With DFT (r2SCAN), we obtain for AuAlS2 [P42/m] a formation energy from the elements of -0.8 eV per atom.
Calculations on Cs3Au3P2 [R-3m] (+1.5% uniaxial strain along [11-20]) with DFT (PBEsol) yield an energy difference ΔE with respect to the unstrained lattice of 0.334 meV per atom and a uniaxial tensile stress (negative in compression) of 0.229 GPa.
With hybrid DFT (HSE06), we obtain for MgLi2SnS4 [No. 121] a formation energy from the elements of -1.2 eV per atom.
Calculations on Ag7Pt [No. 225] with DFT (PBEsol) yield an atomic volume of 16 Å³ per atom.
Calculations on full-Heusler TaFe2Ga with MS2 yield an atomic volume of 12 Å³ per atom.
With DFT (r2SCAN), we obtain for Ca3Cu2Zn2P4 [P-3m1] (-4.5% uniaxial strain along [0001]) an average transverse strain of 0.797 %.
Calculations on CaCu2 [No. 74] with SG4 yield a lowest q = 0 optical phonon frequency ν_opt (minus sign if imaginary) of 100.1 cm^-1.
With hybrid DFT (HSE06), we obtain for CoAuSn4 [No. 123] (remark: without LO-TO splitting) a top zone-centre optical mode of 178 cm^-1.
Calculations on MnCoNi4 [No. 25] (at 5 GPa) with DFT (r2SCAN) yield an a of 2.512 angstrom, a b lattice parameter of 3.454 angstrom, a lattice constant c of 7.485 angstrom, a density of 8.914 g/cm^3, an average nearest-neighbor distance ⟨d_NN⟩ of 2.444 angstrom and a minimum first-shell distance around Mn of 2.501 angstrom.
With WC, we obtain for LaBiCu2O2Te2 [No. 99] (on the lattice of LaYCu2O2Te2) a calculated E_g^dir of 0.297 eV.
Calculations on TaNb2N3 [No. 38] with HSE12s yield an atomic volume of 11 Å³ per atom.
Calculations on MgSc2SnO6 [No. 146] with DFT (PBEsol) yield a static dielectric constant ε_0 of 15.
With PET-OMat-S (machine-learned potential), we obtain for WRuCo2 [No. 119] a formation energy from the elements of 0.0 eV per atom.
When FeSn (P6/mmm) is measured, the volume is 18.15 Å³/atom (diffraction). With DFT (PBEsol), we obtain for FeSn [No. 65] an atomic volume of 17 Å³ per atom.
Calculations on GaAlSTeSe [P1] with DFT (r2SCAN) yield a directionally averaged hole effective mass (harmonic mean) of 0.543 m₀, a frequency of the highest optical mode at Γ in the computed cell of 469.4 cm^-1 and a ΔH_mix relative to GaAlSSe2 (Cc) and GaAlSTe2 (Cc) of 10.09 meV per atom.
With DFT (r2SCAN), we obtain for Hg2Zn3Se4Te [No. 160] (-1% biaxial strain in the (0001) plane) a strain perpendicular to the (0001) plane of 0.734 %.